1. ordered Sn0.5Ge0.25Si0.25 [P-4m2]: PET-MAD-S 1.6 (machine-learned potential) Hill shear modulus 24.28 GPa, Young's modulus (Voigt–Reuss–Hill average) 63.35 GPa, elastic modulus C11 90.75 GPa, elastic modulus C12 28.48 GPa, elastic modulus C13 43.29 GPa, elastic modulus C33 75.24 GPa
2. WMo6CrN8 [Pm], (001) plane strained biaxially by -1%: DFT-LDA longest N bond length in the first coordination shell 2.201 angstrom, lattice strain Δd/d0 of the (001) planes 0.564 %
3. Ru5Rh3 [Im-3m]: WC net magnetization 0.17 Bohr magnetons per atom
4. forsterite (Mg2SiO4), +1.6% axial strain in the [100] direction: r2SCAN meta-GGA unit-cell parameter a 10.32 angstrom, cell length b 5.938 angstrom, lattice parameter c 4.736 angstrom, density ρ 3.219 g/cm³, mean nearest-neighbour distance 1.757 angstrom, distance from silicon to the closest atom in its first coordination shell 1.617 angstrom [experiment: Mg2SiO4 (Pnma): a = 10.196 Å (298 K, powder XRD, on the paper's own axes); unstrained Mg2SiO4 (olivine, Pnma): density = 3.22 g/cm³]
5. LaYAl2O6 [I-42m], +1.6% biaxial strain in the (001) plane: MACE-MPA-0 (machine-learned potential) strain energy 5.308 meV atom⁻¹, mean in-plane stress σ∥ (positive = tensile) 4.782 GPa
6. Ga2Pb [Fd-3m]: PET-OMat-S (machine-learned potential) volume per atom 23.9 Å3/atom
7. ordered SnGePI0.5Br0.5, freestanding sheet, strained +0.75% along both in-plane axes: DFT (PBEsol) mean nearest-neighbour distance 2.601 angstrom, distance between the outermost atomic planes 9.064 angstrom, distance from phosphorus to the closest atom in its first coordination shell 2.388 angstrom, longest P bond length in the first coordination shell 2.695 angstrom
8. anti-CdI2-type Ta2C, (0001) plane strained biaxially by -1.2%: r2SCAN meta-GGA (remark: doubtful: it includes the strain energy of another functional's geometry) strain energy 13.74 meV atom⁻¹
9. HfGeSi2O8 [I-4m2]: r2SCAN meta-GGA electron effective mass 0.41 mₑ
10. GeS, freestanding sheet: WC harmonic mean of the directional hole effective masses 0.191 mₑ
11. CrSb2 [Fdd2], (010) plane strained biaxially by -1.5%: DFT (PBE) unit-cell parameter a 11.87 angstrom, cell length b 13.93 angstrom, lattice parameter c 6.544 angstrom, density ρ 7.256 g/cm³, mean nearest-neighbour distance 2.678 angstrom, distance from antimony to the closest atom in its first coordination shell 2.678 angstrom [experiment: unstrained CrSb2 (loellingite, Pnnm): density = 7.24 g/cm³]
12. HfTi5N6 [P-1], (100) plane strained biaxially by +1.2%: DFT (PBE) (remark: doubtful: it relaxed to a cell whose proportions differ from the given one's by over 8%) volume per atom 10.2 Å3/atom